DFT results

Crystal	Symmetry	System	Method	Remark	Result	experimental value
α-PbF2	-	-	DFT (LDA)	-	cell volume per atom 14.9 Å^3/atom	volume = 15.91 Å³/atom (diffraction)
magnesium zinc selenide Mg2Zn3Se5	R3m	cell parameters taken from Mg2Zn3S5	DFT-PBEsol	-	average distance from each atom to its closest neighbor 2.357 Å; average nearest-neighbor distance at the 4-coordinate Se site 2.371 Å	-
Mg1 N4 Si2 Zn1	Pc	+2.4% strain applied along the [010] axis	TPSS	-	theoretical E_gap 3.41 eV	-
tungsten molybdenum chromium nitride W3MoCrN5	P3m1	+1% strain applied along the [0001] axis	SevenNet-l3i5 (machine-learned potential)	-	cell volume per atom 10.1 Å^3/atom	-
rhombohedral FeF3	R-3c	-	revPBE	not the ground state	magnetic moment 1.25 μB per atom	-
LaAuAl3 intermetallic	I4mm	at a pressure of 6 GPa	r2SCAN+rVV10	-	cell volume per atom 19.5 Å^3/atom	-
Ge1 Si1 Ta1	I4mm	(001) in-plane biaxial strain of +1.5%	DFT-PBE	-	cell volume per atom 16.0 Å^3/atom	-
In6 N1 Sb5	P31m	(0001) in-plane biaxial strain of -1.2%	SCAN	-	density of states N(E) averaged over approximately E_F ± 0.4 eV 0.086 states/eV per atom	-
sodium tantalum niobium oxide Na2TaNbO6	P4/mmm	-	PET-OMat-S (machine-learned potential)	-	cell volume per atom 12.7 Å^3/atom	-
Ti2Sn2S7Se	P3m1	+0.8% uniaxial strain along [1-100]	PBE+D3(BJ)	doubtful: the cells may differ in a second way, such as a distortion that only some of them made, so their differences needn't come from the stated change	average distance from each atom to its closest neighbor 2.504 Å; shortest Ti–neighbor distance in the first coordination shell 2.410 Å; maximum first-shell bond length around titanium 2.601 Å	-
Cd3SeTe2	C222	-4.5% biaxial strain in the (100) plane	DFT (r2SCAN)	-	maximum first-shell bond length around selenium 2.681 Å; strain perpendicular to the (100) plane 5.499 %	-
RuCo2	P-3m1	-	DFT-PBE	not the ground state	magnetic moment 0.99 μB per atom	-
zirconium hafnium nitride Zr2HfN3	P-3m1	cell parameters taken from Zr2TiN3	MACE-MPA-0 (machine-learned potential)	-	G_VRH 156.2 GPa; Young's modulus (Voigt–Reuss–Hill average) 410.1 GPa; single-crystal elastic constant C11 561.6 GPa; single-crystal elastic constant C12 245.6 GPa; single-crystal elastic constant C13 288.7 GPa; single-crystal elastic constant C33 514.3 GPa	-
cesium rubidium zirconium chloride CsRbZrCl6	F-43m	+0.8% strain applied along the [110] axis	DFT-PBE	doubtful	average electron effective mass 2.51 m_0	-
C5 Ge1 Si5 Sn1	P3m1	(0001) in-plane biaxial strain of +2.4%	rev-vdW-DF2	-	cell volume per atom 13.6 Å^3/atom	-
CoGa3 intermetallic	P42/mnm	-1% strain applied along the [100] axis	SevenNet-l3i5 (machine-learned potential)	-	cell volume per atom 16.0 Å^3/atom	unstrained CoGa3 (P42/mnm): volume = 15.60 Å³/atom (diffraction)
Pd5Al3 intermetallic	Pbam	(010) in-plane biaxial strain of +1.5%	DFT-PBEsol	-	unit cell dimension a 5.438 Å; unit-cell edge length b 10.35 Å; c-axis length 4.076 Å; ρ 8.879 g/cm^3; average distance from each atom to its closest neighbor 2.543 Å; shortest Pd–neighbor distance in the first coordination shell 2.479 Å	Pd5Al3 (Pbam): a = 5.35, b = 10.41, c = 4.03 Å (diffraction, on the paper's own axes); unstrained Pd5Al3 (Pbam): density = 9.073 g/cm³ (X-ray)
W3Ni2Al4 intermetallic	C222	-	MACE-MPA-0 (machine-learned potential)	-	cell volume per atom 14.1 Å^3/atom	-
h-TiAl2	-	(001) in-plane biaxial strain of +0.75%	DFT (r2SCAN)	-	density of states N(E) averaged over approximately E_F ± 0.2 eV 0.406 states/eV per atom	-
Ru3Ni intermetallic	Pmmm	at a pressure of 2.5 GPa	rev-vdW-DF2	-	density of states N(E) averaged over approximately E_F ± 0.2 eV 1.236 states/eV per atom; Fermi velocity averaged over the Fermi surface 3.720 10⁵ m/s	-
HfSi2O6	C222	-	SCAN	-	theoretical E_gap 5.37 eV	-
Hf1 Pd2 Se2 Te4	P3m1	(0001) in-plane biaxial strain of -1.6%	PBE+D3(BJ)	-	strain perpendicular to the (0001) plane 1.580 %	-
scandium cobalt oxide ScCoO3	P4mm	at a pressure of 3 GPa	PET-OMat-S (machine-learned potential)	-	cell volume per atom 12.1 Å^3/atom	-
Ge1 O1	Pnma	-	hybrid DFT (HSE06)	-	theoretical lowest direct band-gap energy E_dir 2.415 eV	-